Computed values

compound & space group & system & theory & result & experiment \\
\hline
BaCaMg4P4 & P2/m & +3% biaxial strain in the (100) plane, other dimensions held & r2SCAN meta-GGA & calculated smallest direct gap 1.635 eV & - \\
MnPSe$_3$ & #12 & - & HSE06 hybrid DFT & calculated smallest direct gap 2.120 eV; largest spin moment on one atom 4.440 μB & MnPSe3 (R-3): ordered moment 3.6 μB (for Mn, 1.5 K, neutron powder diffraction); MnPSe3 (rhombohedral van der Waals layered, R-3): band gap 2.27 eV (optical absorption) \\